Calculated properties

compound & space group & case & theory & remark & result & experiment \\
\hline
Ba3Ca & P-6m2 & - & r2SCAN & - & resistivity times mean free path, ρλ (along c) 31.58 10⁻¹⁶ Ω m² & - \\
ZnRhNb & No. 107 & - & revTPSS & - & density of states within about 0.2 eV of the Fermi level 0.679 states/eV per atom; mean Fermi velocity 2.845 10⁵ m/s & - \\
BaPb2SrO4 & P4/mmm & - & PBEsol & doubtful: the cell and its end members may not have kept one structure & energy of mixing from Ba3SrO4 and Pb3SrO4 in the Pm-3m structure -16.26 meV/atom & - \\
BiLi2RbBr3Cl3 & No. 1 & +1% biaxial (100) strain at constant perpendicular cell length & HISS & - & calculated band gap 4.8 eV & - \\
HfSe3 & No. 11 & sheared by +2.25% between the [100] and [010] axes & optB88-vdW & doubtful: the smearing may have much effect on the result; without LO-TO splitting & highest zone-center phonon 267 cm⁻¹ & unstrained HfSe3 (P21/m): highest zone-centre phonon = 296 cm⁻¹ (298 K, Ag mode, Raman) \\
AlB3N4 & No. 8 & - & RS-DDH & - & calculated band gap 4.3 eV & - \\
delafossite CuScO2 & No. 166 & - & PET-MAD-S 1.6 (machine-learned potential) & - & volume 13 Å³ per atom & volume = 12.75 Å³/atom (diffraction) \\
Sn3Ge2C & No. 119 & uniaxially strained by +2% along [001] & HSE12s & - & volume 24 Å³ per atom & - \\
AlCuNiTi & No. 216 & -1% equibiaxial strain in (001) & MACE-MPA-0 (machine-learned potential) & - & energy relative to the unstrained cell 1.066 meV/atom; mean in-plane stress, positive in tension -1.260 GPa & - \\
MnCo2Sn & Fm-3m & +3% biaxial strain in the (001) plane & PET-OMat-S (machine-learned potential) & - & volume 14 Å³ per atom & unstrained MnCo2Sn (Fm-3m): volume = 13.57 Å³/atom (diffraction) \\
Hf2Ti3Mn & R-3m & - & r2SCAN & - & density 8.861 g/cm³; mean distance to the nearest neighbour 2.611 Å; lattice constant a 5.618 Å; lattice constant c 11.43 Å; mean distance from the Ti site to its 6 nearest neighbours 2.706 Å & - \\
HfBaP2 & No. 166 & - & PBEsol & - & volume 24 Å³ per atom & - \\
InCaGe & No. 12 & - & SevenNet-0 (machine-learned potential) & without LO-TO splitting & highest zone-center phonon 133 cm⁻¹ & - \\
Ni8N & No. 225 & - & HSE06 & - & calculated band gap 0.0 eV & - \\
Cu2AgIr & No. 123 & - & LDA & - & formation energy 0.2 eV per atom & - \\
Na2Li2SrP2 & R-3m & - & AK13 & - & electron effective mass 0.57 electron masses & - \\
Ti3ZnO & P63/mmc & - & LDA & - & density of states within about 0.2 eV of the Fermi level 0.962 states/eV per atom & - \\
Zn2LiRu & No. 123 & - & PBEsol & - & calculated band gap 0.0 eV & - \\
Ti2Hf2CN & No. 6 & - & r2SCAN & - & lattice constant a 5.173 Å; lattice constant b 3.196 Å; lattice constant c 5.180 Å; density 9.284 g/cm³; mean distance to the nearest neighbour 2.153 Å; β of the conventional cell 90.04 ° & - \\
Rh5W3 & No. 38 & - & MACE-MPA-0 (machine-learned potential) & - & elastic Debye temperature 415.7 K & - \\
SnPb & No. 166 & - & PBEsol & - & density of states within about 0.2 eV of the Fermi level 0.189 states/eV per atom & - \\
Ni6Y2B & No. 225 & - & HSEsol & - & volume 13 Å³ per atom & - \\
GaZnMg & No. 194 & - & HSE06 & - & density of states within about 0.2 eV of the Fermi level 0.326 states/eV per atom & - \\
PtPdGe & No. 216 & - & PBEsol & - & formation energy -0.4 eV per atom & - \\
Al7AgY2 & No. 115 & - & PBEsol & - & volume 19 Å³ per atom & - \\
ordered Mg0.2Cd0.8Te0.6S0.4 & No. 8 & - & LDA & doubtful: it includes the strain energy of another functional's geometry & energy of mixing from MgCd4Te5 and MgCd4S5 in the Imm2 structure 34.63 meV/atom & - \\
Al2CaS4 & No. 97 & - & MACE-MPA-0+D3(BJ) (machine-learned potential) & - & lowest optical phonon at the zone centre (negative if imaginary) 79.56 cm⁻¹ & - \\
C2MgN2S2 & No. 14 & at the lattice parameters of C2HgN2S2 & r2SCAN+D3(BJ) & without LO-TO splitting & highest zone-center phonon 2158 cm⁻¹ & - \\
GeSi9 & Imm2 & on the lattice of SnSi9 & GW (G₀W₀@PBE) & - & calculated smallest direct gap 1.304 eV & - \\
ZrLi2AgNaO4 & No. 8 & - & PBEsol & - & calculated band gap 1.5 eV & - \\
SnYCsCl6 & No. 149 & -2.25% equibiaxial strain in (0001) & mBEEF & - & energy relative to the unstrained cell 3.994 meV/atom; mean in-plane stress, positive in tension -0.673 GPa & - \\
TlPbNaBr6 & No. 149 & - & HSE06 & doubtful & hole mass (harmonic mean over directions) 2.425 m_e & - \\